Computed values

Formula; Space group; System; Method; Remark; Magnetic moment per atom [Bohr magnetons per atom]; measured
Mn2Co3Al; Cmmm; +0.75% biaxial strain in the (100) plane; r2SCAN; -; 1.35; -
SrPbFeNbO₆; F4̄3m; -; r²SCAN+SOC; not the ground state; 0.50; -
L12 Ni₃Co; -; +0.8% biaxial strain in the (001) plane; r2SCAN; doubtful: the cells may be in different spin or electronic states, so their differences needn't come from the stated change; 1.05; unstrained Ni3Co (alloy, Fm-3m): saturation moment per atom = 0.9625 μB (magnetic induction)
Sr₂MnSnO₆; I4/m; -1.2% biaxial strain in the (001) plane; r²SCAN+rVV10; -; 0.30; -
L10 CoPt; P4/mmm; +2.4% uniaxial strain along [110], other dimensions held; r²SCAN+SOC; -; 1.22; unstrained CoPt (P4/mmm): net moment = 1.2 μB/atom
Ca₂Fe₂OS₂F₂; I4/mmm; -; r2SCAN; -; 0.89; -
ZrVN₂; Pmma; -; WC; -; 0.14; -
MnAg2AuS4; I-42m; +1% biaxial strain in the (001) plane, other dimensions held; PBEsol; -; 0.25; -